Task: estimate the r²SCAN result for Hf3MoCo2Ge3 (Amm2).
Answer: formation energy -0.58 eV/atom

Task: estimate the PBEsol result for AlGaPd2Mg4 (P-6, no. 174).
Answer: theoretical band gap 0.00 eV

Task: estimate the r²SCAN result for Ti2SiMoC4 (P3m1, no. 156).
Answer: volume 12.3 Å³/atom

Task: estimate the SCAN result for chalcopyrite magnesium silicon arsenide (-3% equibiaxial strain in (100)).
Answer: onset of strong absorption (10 per μm) 2.634 eV, reflectance at 589 nm 30.84 %, refractive index at 589 nm 3.498, extinction coefficient at 589 nm 0.009, refractive index at 193 nm 1.634 and extinction coefficient at 193 nm 2.481

Task: estimate the PBEsol result for Hf2PbSrO6 (Imm2, no. 44) (+0.75% equibiaxial strain in (100)).
Answer: onset of strong absorption (10 per μm) 3.877 eV, reflectance at 589 nm 17.98 %, refractive index at 589 nm 2.473, extinction coefficient at 589 nm 0.000, refractive index at 193 nm 2.175 and extinction coefficient at 193 nm 1.911

Task: estimate the r²SCAN result for ZrHfSi4C6 (Cm, no. 8) (under biaxial strain of +2% in the (001) plane, other dimensions fixed).
Answer: electron effective mass 0.34 m_e

Q: What does PBEsol give for CrRb2Cl2Br2 (I4/mmm, no. 139) (lattice parameters set to Rb2MgCl2Br2 values)?
A: The magnetic moment is 0.57 μB/atom.

When unstrained ZrS2 (phase not stated) is measured, the band gap is 1.68 eV (indirect).
Q: What does HSE06+D3 give for zirconium disulfide (P6_3mc, no. 186) (+1% equibiaxial strain in (0001))?
A: The theoretical band gap is 1.95 eV.

Q: What does HSE06 give for HfGeN2O (Cc, no. 9) (-0.5% equibiaxial strain in (001))?
A: The theoretical band gap is 4.85 eV.

Q: What does LDA give for Co3SiGe2 (P-3m1) (remark: doubtful)?
A: The formation energy is -0.24 eV/atom.

Q: What does r²SCAN give for Hg6TeS5 (P31m, no. 157)?
A: The volume is 27.6 Å³/atom.

Q: What does PET-MAD-S 1.6 (machine-learned potential) give for Pb3Zn2STe4 (R3m) (at 3 GPa)?
A: The volume is 27.0 Å³/atom.

Q: What does PBEsol give for Pt2CoW (I4/mmm, no. 139) (FM)?
A: The formation energy is -0.20 eV/atom.

Task: estimate the HSE06+D3 result for carbon tetraiodide (I-42m, no. 121).
Answer: volume 40.7 Å³/atom

Q: What does revTPSS give for Sn3CdS4 (Pm-3m)?
A: The theoretical band gap is 0.00 eV.

As measured, unstrained Y2O3 (bixbyite, Ia-3) has a band gap of 5.5 eV.
Task: estimate the HSE06 result for Gd2S3-type Y2O3 (Pnma) (-1% uniaxial strain along [010]).
Answer: theoretical smallest direct gap 4.323 eV, energy relative to the unstrained cell 1.344 meV/atom and uniaxial stress, positive in tension -3.173 GPa